DFT results

## In4NAs2Bi (R3m), in the unit cell of In4NAs2Sb
MS-PBEl results
density of states within about 0.2 eV of the Fermi energy: 0.144 states/eV per atom

## Cu3Ag2Ta (P4mm)
AM05+SOC results
density of states within about 0.2 eV of the Fermi energy: 0.504 states/eV per atom

## AlTa8 (I4/mmm), -1% biaxial strain parallel to (001)
DFT (r2SCAN) results
density of states within about 0.2 eV of the Fermi energy: 0.925 states/eV per atom
total energy per atom referenced to zero strain: 2.301 meV per atom
mean in-plane stress σ_∥ (positive = tensile): -2.216 GPa

## MgFe2Y3 (P4/mmm)
optB88-vdW+SOC results
density of states within about 0.2 eV of the Fermi energy: 0.968 states/eV per atom
maximum spin magnetic moment on a single atom: 0.001 μB

## RuTiSc (P-62m)
HSE03 results
density of states within about 0.2 eV of the Fermi energy: 0.931 states/eV per atom

## Al4W2La (I4/mmm)
WC results
density of states within about 0.2 eV of the Fermi energy: 0.526 states/eV per atom

## Cu4TiMg (F-43m)
optPBE-vdW results
density of states within about 0.2 eV of the Fermi energy: 0.624 states/eV per atom
isotropic shear modulus μ (Hill approximation): 51.82 GPa
Young's modulus E in the Hill approximation: 134.6 GPa
c11: 165.4 GPa
c12: 84.59 GPa
c44: 61.22 GPa

## In2Ni (Fm-3m), +1% biaxial strain parallel to (001)
r2SCAN+rVV10 results
density of states within about 0.2 eV of the Fermi energy: 0.428 states/eV per atom
Fermi-surface average of v_F: 10.04 10⁵ m/s
total energy per atom referenced to zero strain: 2.072 meV per atom
mean in-plane stress σ_∥ (positive = tensile): 1.673 GPa

## MnNi3Ga2 (P-3m1), -0.75% biaxial strain in the (0001) plane
r2SCAN+rVV10 results
density of states within about 0.2 eV of the Fermi energy: 0.584 states/eV per atom
spin polarization around the Fermi energy: -29.15 %
maximum spin magnetic moment on a single atom: 3.750 μB
total energy per atom referenced to zero strain: 1.561 meV per atom
mean in-plane stress σ_∥ (positive = tensile): -2.871 GPa

## In2NAs (P3m1), +1.5% biaxial strain in the (10-10) plane
DFT (r2SCAN) results
density of states within about 0.2 eV of the Fermi energy: 0.170 states/eV per atom
Fermi-surface average of v_F: 3.848 10⁵ m/s
Drude plasma energy ħω_p averaged over directions: 2.132 eV
bulk resistivity × MFP, directional mean: 52.00 10⁻¹⁶ Ω m²
total energy per atom referenced to zero strain: 4.063 meV per atom
mean in-plane stress σ_∥ (positive = tensile): 2.006 GPa

## GaCu2Y2 (Cmmm)
DFT (r2SCAN) results
density of states within about 0.2 eV of the Fermi energy: 0.604 states/eV per atom

## CuAuLa2 (Pm)
SG4 results
density of states within about 0.2 eV of the Fermi energy: 0.893 states/eV per atom
Fermi-surface average of v_F: 2.810 10⁵ m/s

## Mo2TiTa3 (P4/mmm)
DFT (r2SCAN) results
density of states within about 0.2 eV of the Fermi energy: 1.075 states/eV per atom
Drude plasma energy ħω_p averaged over directions: 5.699 eV
in-plane Drude plasma frequency: 6.437 eV
ħω_p,c: 3.817 eV
bulk resistivity × MFP, directional mean: 7.357 10⁻¹⁶ Ω m²
bulk resistivity × MFP, basal plane: 5.694 10⁻¹⁶ Ω m²

## CoAg2Ba2O2Se2 (I4/mmm)
DFT (PBEsol) results
density of states within about 0.2 eV of the Fermi energy: 0.421 states/eV per atom
spin polarization around the Fermi energy: -77.87 %
maximum spin magnetic moment on a single atom: 2.002 μB
measured: ordered moment 3.97 μB (for Co, 5 K, powder neutron diffraction)

## GaSnCu2P4 (I-4), in the unit cell of Cu2SnSiP4
hybrid DFT (HSE06) results
density of states within about 0.2 eV of the Fermi energy: 0.380 states/eV per atom

## ScSb (P63/mmc), at 0.5 GPa
DFT (LDA) results
density of states within about 0.2 eV of the Fermi energy: 0.251 states/eV per atom
Fermi-surface average of v_F: 5.138 10⁵ m/s